DFT results

| Formula | Space group | experimental value | Method | Remark | Formation energy from the elements [eV atom⁻¹] |
|---|---|---|---|---|---|
| Hf-Ag-Zn compound HfAgZn | P-62m | - | MACE-MPA-0 (machine-learned potential) | - | -0.08 |
| Bi8SeS5Te6 | Pm | - | PET-MAD-S 1.6+D3(BJ) (machine-learned potential) | - | -0.41 |
| Ti-Ag-Cu-Al compound TiAgCuAl | P4mm | - | PET-OMAD-S (machine-learned potential) | - | -0.18 |
| Ca-Ir-Cu compound Ca4IrCu | C2/c | - | r2SCAN meta-GGA | - | -0.21 |
| GaAl4P4As | Cm | - | DFT (PBEsol) | - | -0.51 |
| YScMn2CSi2 | Cm | - | r2SCAN meta-GGA | - | -0.63 |
| Sc-Pt-Ga compound Sc2Pt2Ga | Immm | - | r2SCAN+SOC | doubtful: it includes the strain energy of another functional's geometry | -1.15 |
| La3Cu2Sn2 | Immm | - | DFT (PBEsol) | - | -0.52 |
| Hf2AlN (hafnium aluminum nitride) | R-3m | - | HSE06 hybrid DFT | doubtful: it includes the strain energy of another functional's geometry | -1.06 |
| Pb6Te3Se2S | Pmm2 | - | rev-vdW-DF2 | - | -0.48 |
| MgSc2Ir | P4/mmm | - | PET-OMAD-S (machine-learned potential) | doubtful: it relaxed to a cell whose proportions differ from the given one's by over 8% | -0.55 |
| CsO3Br | R3m | formation enthalpy -374 kJ/mol, or -0.775 eV/atom (298 K) | DFT-LDA | doubtful: it includes the strain energy of another functional's geometry | -1.00 |
| Rh-Co compound RhCo | C2/m | - | DFT (PBEsol) | - | 0.08 |
| CuPd4O8 (copper palladium oxide) | R3m | - | MACE-MPA-0 (machine-learned potential) | - | -0.44 |
| SrGaF5 | C2/c | - | DFT (PBEsol) | - | -3.19 |
| MgRuCoGe | F-43m | - | SevenNet-l3i5 (machine-learned potential) | - | -0.22 |
| Pt2PdSe6 | P-31m | - | r2SCAN+D3(BJ) | - | -0.40 |
| SnGeBi2Se5 | Cm | - | HSE06 hybrid DFT | - | -0.31 |
| Zr4Ti2NbN7 (zirconium titanium niobium nitride) | R-3m | - | DFT (PBEsol) | - | -1.79 |
| Ta3Ru | Fm-3m | - | MACE-MPA-0 (machine-learned potential) | - | -0.23 |
| Pd-Sn compound Pd7Sn8 | P2/m | - | DFT-LDA | doubtful: it includes the strain energy of another functional's geometry | -0.46 |
| Zr3TiSi4O16 | C2 | - | r2SCAN meta-GGA | - | -3.30 |
| Mn-Pd compound MnPd4 | I4/m | - | DFT (PBEsol) | not the ground state | -0.13 |
| SrLa2Ag6 | P6/mmm | - | PET-OMAD-S (machine-learned potential) | doubtful: it relaxed to a cell whose proportions differ from the given one's by over 8% | -0.26 |
| W4Sn2Te7SSe4 | P1 | - | MACE-MPA-0 (machine-learned potential) | doubtful: it includes the strain energy of another functional's geometry | -0.16 |
| CaCo2Sb2 (calcium cobalt antimonide) | I4/mmm | - | HSE06 hybrid DFT | doubtful: it includes the strain energy of another functional's geometry | -0.32 |
| antifluorite magnesium methanide | - | - | SCAN | doubtful: it includes the strain energy of another functional's geometry | 0.12 |
| Sc-Mn-Cr-Co compound Sc4MnCrCo6 | C2/m | - | BEEF-vdW | doubtful: it includes the strain energy of another functional's geometry | -0.19 |
| Co-Pt-Cu compound Co3Pt4Cu | P4/mmm | - | r2SCAN meta-GGA | - | -0.17 |
| bismuth selenide iodide (BiSeI) | Pnma | formation enthalpy -102.7 kJ/mol (powder, 298 K, EMF of concentration cells) | DFT (PBEsol) | - | -0.52 |
| Mo3FeS4 | P-1 | - | MACE-MPA-0 (machine-learned potential) | - | -0.52 |
| Ti2W5 | R-3m | - | DFT-LDA | - | -0.10 |